Calculated properties

Compound; Space group; System; Method; Remark; Result; experiment
SnSi3; P-4m2; -; DFT-PBEsol; -; "calculated density 3.626 g/cc; nearest-neighbor distance averaged over all atoms 2.433 Å; average distance between Sn and its 4 nearest neighbours 2.557 Å; average distance between Si and its 4 nearest neighbours 2.446 Å"; -
tetragonal ordered Al₀.₇₅In₀.₂₅; I4/mmm, tetragonal; -; DFT-PBE; -; near-Fermi-level density of states (DOS, window half-width ≈ 0.4 eV) 0.426 states/eV per atom; -
c-BN; -; -3% isotropic strain within the (110) plane; HSE06@PBE; -; calculated band gap 5.5 eV; unstrained BN (cubic, F-43m): band gap = 6.2 eV (indirect)
tetragonal ordered In₀.₇₅Al₀.₂₅As; P4̄m2, tetragonal; -; DFT-PBEsol; -; cell volume per atom 27 Å^3/atom; -
KLiTe; P4/nmm; +2% uniaxial strain along [001]; DFT-PBEsol; -; calculated band gap 2.4 eV; -
SrCd4; I4/mmm; -; DFT-r2SCAN; -; formation energy from the elements -0.3 eV/atom; -
L12 Pd3Sn; Pm-3m; -; rSCAN; -; cell volume per atom 16 Å^3/atom; volume = 15.71 Å³/atom (diffraction)
tetragonal AlBP₂; P4̄m2, tetragonal; -; PET-OMAD-S (machine-learned potential); without LO-TO splitting; highest phonon wavenumber at q = 0 (without LO–TO splitting) 654 1/cm; -
hexagonal Be; P6₃/mmc, hexagonal; at a pressure of 2.5 GPa; DFT-r2SCAN; -; cell volume per atom 8 Å^3/atom; Be (P63/mmc) at ambient pressure: volume = 8.11 Å³/atom (diffraction)
Cu; -; -1.6% isotropic strain within the (001) plane; GFN1-xTB (tight binding); -; cell volume per atom 14 Å^3/atom; unstrained Cu (Fm-3m): volume = 11.81 Å³/atom (diffraction)
trigonal Zr₃MoAl₂N₂; P3m1, trigonal; -; MACE-MPA-0 (machine-learned potential); -; lowest optical-branch frequency at the BZ center (negative for an imaginary mode) 63.89 1/cm; -
alpha-GeTe; R3m, rhombohedral; +1% isotropic strain within the (0001) plane; DFT-PBE; -; cell volume per atom 28 Å^3/atom; unstrained GeTe (Fm-3m): volume = 27.16 Å³/atom (diffraction)